DFT results

crystal; symmetry; case; functional; remark; result; experiment
orthorhombic MgCd₂S₃(100) surface; #31; 6.1 Å film; r²SCAN; -; ionisation energy 6.26 eV; -
Al2PAs; Pm; -; r²SCAN; -; "cell parameter a 6.825 Å; cell length b 3.941 Å; length of lattice vector c 9.653 Å; cell angle beta (conventional cell) 90.01 deg"; -
fergusonite yttrium niobate; #15; Ti_Nb center, 1 in 4; GGA-PBEsol; doubtful: the moment doesn't fit the electron count, so bands are partly filled on this k-mesh; "calculated largest gap near EF 3.434 eV; calculated highest occupied to lowest unoccupied eigenvalue gap 0.000 eV"; undoped YNbO4 (C2/c): band gap 4.4 eV (transmittance)
monoclinic Ga₄AlP₄As; #8; -; GFN1-xTB (tight binding); -; K0 67 GPa; -
tetragonal V₂CoNiSi₂; #115; Ta_V center, 1 in 8; PET-OMat-S (machine-learned potential); -; substitution energy E_sub 0.04 eV; -
hexagonal TaNbN₂; #174; C_N center, 5.56% C; GGA-PBEsol; -; electronic density of states near the Fermi level (within about 0.4 eV) 0.101 states/eV per atom; -
CsAlO2; Fd-3m; neutral Al interstitial, 32-atom cell; GGA-PBE; -; "total spin moment ms of the cell 1 μ_B; highest spin moment of any atom 0.067 μ_B"; -
trigonal tellurium; #152; Bi_Te center, 1 in 27; GGA-PBEsol; doubtful; substitution energy E_sub -0.23 eV; -
monoclinic Hf₂TiVO₈; #6; F_O center (site 3 of 8), 1 in 16; GGA-PBEsol; -; "cell parameter a 6.291 Å; cell length b 3.910 Å; length of lattice vector c 9.000 Å; average distance from the impurity site to its closest neighbour 1.952 Å; relative variation of the volume per atom 0.840 %"; -
α-NaAlO2; R-3m; neutral Al vacancy, under +1.2% of biaxial strain in the (0001) plane (on the ordered crystal's own axes), 28-atom cell; GGA-PBE; -; "average nearest-neighbor outward relaxation at the defect site 0.185 Å; maximum host-atom displacement Δr_max 0.200 Å"; -
AlBiO3; R-3; (11-20) surface, 5.0 Å film; HSE03; -; ionisation energy 6.67 eV; -
monoclinic silver tetrachloroaluminate (AgAlCl₄); #12; ultrathin sheet, 3 layers; rev-vdW-DF2; -; calculated band gap 2.88 eV; -
orthorhombic ZrTiSi₂(010) surface; #31; 13.5 Å film; GGA-PBE; -; electronic density of states near the Fermi level (within about 0.2 eV) 0.566 states/eV per atom; -
orthorhombic tantala (Ta₂O₅); #65; Va_O⁰ center (site 1 of 3), 28-atom cell, Ta-rich; DFT-LDA; doubtful: it includes the strain energy of another functional's geometry; defect formation enthalpy ΔHf 2.01 eV; -
rhombohedral MgPbSSe; #160; -; SevenNet-0 (machine-learned potential); -; K0 59 GPa; -
alpha-Sn; Fd-3m; neutral Sn vacancy, 32-atom cell, from the pure elements; MACE-MPA-0 (machine-learned potential); -; defect formation enthalpy ΔHf 1.01 eV; Sn (I41/amd): vacancy formation energy 0.51 eV (single-vacancy assignment uncertain)
PtNi2; P-3m1; (10-11) surface, 4.3 Å film; GGA-PBE; -; total magnetic moment per atom 0.60 μB/atom; -
rhombohedral silver bismuth disulfide (AgBiS₂); #166; (112̄0)-oriented surface, 8.3 Å film; GGA-PBEsol; -; "average distance from each atom to its closest neighbor 2.391 Å; slab thickness between the outermost nuclei 6.015 Å; shortest interatomic contact 2.321 Å"; -
Zr; Fm-3m; (001) surface, 8.9 Å film; MS2; doubtful: it includes the strain energy of another functional's geometry; surface energy 1.62 J m-2; Zr (α (hcp), P63/mmc): mean surface energy 1.9 J/m²
trigonal TaNbN; #157; -; GGA-PBEsol; -; "electronic density of states near the Fermi level (within about 0.4 eV) 0.392 states/eV per atom; modulus of rigidity (Hill average) 148.5 GPa; Young's modulus (Voigt–Reuss–Hill average) 380.8 GPa; elastic constant C11 477.3 GPa; elastic constant C12 178.1 GPa; elastic constant C13 209.6 GPa"; -
SiGe; P63/mmc; neutral Ge-on-Si antisite, 32-atom cell, Ge-rich; r²SCAN; doubtful: it includes the strain energy of another functional's geometry; defect formation enthalpy ΔHf 0.06 eV; -
Fe6CoNiB8; Pm; -; revPBE; -; total magnetic moment per atom 0.36 μB/atom; -
titanium diantimonide (TiSb₂); -; (101)-cut slab, about 11 Å thick, with Al for the outermost Sb; GGA-PBE; -; work function 3.82 eV; -
SnPbFeTaO6; F-43m; -; r²SCAN; "not the ground state; doubtful: it includes the strain energy of another functional's geometry"; ΔEf -1.95 eV atom⁻¹; -